DFT results

Calculations on Ni3Si2 in R-3m with r²SCAN+rVV10 yield a N(E) within ~0.2 eV of E_F of 0.524 states/eV per atom.

With r²SCAN+SOC, we obtain for D03 Fe3Ge a N(E) within ~0.2 eV of E_F of 0.814 states/eV per atom, a maximum spin magnetic moment on a single atom of 2.661 μ_B and a largest orbital moment magnitude on any atom of 0.072 μ_B. Measurements on Fe3Ge (Pm-3m) find an ordered moment of 2.2 μB (for Fe, magnetization and Mossbauer spectroscopy).

Calculations on ZrMo2C in Cmmm (constrained to the ZrTa2C lattice) with HSEsol yield a N(E) within ~0.2 eV of E_F of 0.686 states/eV per atom and a mean carrier speed at the Fermi energy of 3.579 10⁵ m/s.

Calculations on CdLa2VO6 in R-3 with PBEsol+SOC yield a N(E) within ~0.2 eV of E_F of 0.524 states/eV per atom, a maximum spin magnetic moment on a single atom of 0.897 μ_B and a largest orbital moment magnitude on any atom of 0.031 μ_B.

With DFT (LDA), we obtain for MnInAl2 in I4/mmm a N(E) within ~0.2 eV of E_F of 0.462 states/eV per atom, a mean carrier speed at the Fermi energy of 3.191 10⁵ m/s, a near-E_F spin polarization of 26.73 % and a maximum spin magnetic moment on a single atom of 1.913 μ_B.

Calculations on Ti6ZnSn2 in P-62m with r²SCAN+SOC yield a N(E) within ~0.2 eV of E_F of 0.917 states/eV per atom.

Calculations on MgCoGe in P4/nmm (ε_biax = -0.75% in the (001) plane) with optPBE-vdW yield a N(E) within ~0.2 eV of E_F of 0.597 states/eV per atom, an E(ε) − E(0) of 0.784 meV per atom and a half-trace of the in-plane stress tensor (compression negative) of -1.247 GPa.

Calculations on TiMo2Se6 in P3m1 (-1.5% biaxial strain in the (0001) plane) with DFT (LDA) yield a N(E) within ~0.2 eV of E_F of 0.169 states/eV per atom, an E(ε) − E(0) of 5.835 meV per atom and a half-trace of the in-plane stress tensor (compression negative) of -3.125 GPa.

With DFT (r2SCAN), we obtain for Ni8Ga in I4/mmm a N(E) within ~0.2 eV of E_F of 1.007 states/eV per atom, a near-E_F spin polarization of -62.78 % and a maximum spin magnetic moment on a single atom of 0.609 μ_B.

Calculations on IrWO5 in Amm2 with DFT-PBEsol yield a N(E) within ~0.2 eV of E_F of 0.239 states/eV per atom, a G_VRH of 90.67 GPa, a polycrystalline Young's modulus (Hill) of 239.8 GPa, a polycrystalline Poisson's ratio ν (Hill average) of 0.322, a polycrystalline longitudinal elastic wave velocity v_l of 6.426 km s⁻¹ and a polycrystalline shear wave velocity of 3.292 km s⁻¹.

With DFT-PBEsol, we obtain for Nb2MoAl in Ama2 a N(E) within ~0.2 eV of E_F of 1.225 states/eV per atom.

Calculations on Mg3Y3AgSi2 in P-62m with rSCAN yield a N(E) within ~0.2 eV of E_F of 0.301 states/eV per atom.

With r²SCAN+SOC, we obtain for HfMoSi2C4 in P3m1 (ε_biax = +1% in the (0001) plane) (remark: doubtful: the average over energy may be far from the value at the Fermi level itself, and can even change the other way) a N(E) within ~0.2 eV of E_F of 0.309 states/eV per atom.

Calculations on In2BNP2 in Cm with AM05 yield a N(E) within ~0.2 eV of E_F of 0.049 states/eV per atom.

Calculations on TiNi2Si2 in I4/mmm with HSEsol yield a N(E) within ~0.2 eV of E_F of 0.512 states/eV per atom.

Calculations on NiSb2 in Fm-3m (constrained to the PtSb2 lattice) with DFT-PBEsol yield a N(E) within ~0.2 eV of E_F of 0.416 states/eV per atom, a mean carrier speed at the Fermi energy of 5.704 10⁵ m/s and a maximum spin magnetic moment on a single atom of 0.000 μ_B.

Calculations on SnGePAs in R3m with r²SCAN+SOC yield a N(E) within ~0.2 eV of E_F of 0.351 states/eV per atom and a mean carrier speed at the Fermi energy of 7.771 10⁵ m/s.

With WC, we obtain for NbPtCu4 in F-43m (+1.6% biaxial strain in the (110) plane) a N(E) within ~0.2 eV of E_F of 0.602 states/eV per atom, an E(ε) − E(0) of 7.267 meV per atom and a half-trace of the in-plane stress tensor (compression negative) of 5.539 GPa.

Calculations on BiTiO3 in R-3c with DFT (r2SCAN) yield a N(E) within ~0.2 eV of E_F of 0.391 states/eV per atom.

Calculations on Mg5Y in Cmmm (applied [001]–[100] shear of +3.6%) with hybrid DFT (HSE06) yield a N(E) within ~0.2 eV of E_F of 0.457 states/eV per atom, an E(ε) − E(0) of 3.454 meV per atom and a shear component of the stress tensor of 1.237 GPa.

With DFT (LDA), we obtain for Zr3SSeTe4 in P3m1 (+2% biaxial strain in the (0001) plane, other dimensions held) a N(E) within ~0.2 eV of E_F of 0.260 states/eV per atom, an E(ε) − E(0) of 7.005 meV per atom and a half-trace of the in-plane stress tensor (compression negative) of 2.088 GPa.

With PBEsol+SOC, we obtain for Sc3YO in Pm-3m (at a pressure of 0.5 GPa) a N(E) within ~0.2 eV of E_F of 1.455 states/eV per atom.

Calculations on RuCuP in F-43m (on the lattice of RuPdP) with DFT (r2SCAN) yield a N(E) within ~0.2 eV of E_F of 0.521 states/eV per atom, a mean carrier speed at the Fermi energy of 6.028 10⁵ m/s, a direction-averaged Drude plasma frequency of 6.376 eV and a direction-averaged ρλ of 8.374 10⁻¹⁶ Ω m².

With DFT (LDA), we obtain for Ti6PdIn in Pm-3 a N(E) within ~0.2 eV of E_F of 1.319 states/eV per atom.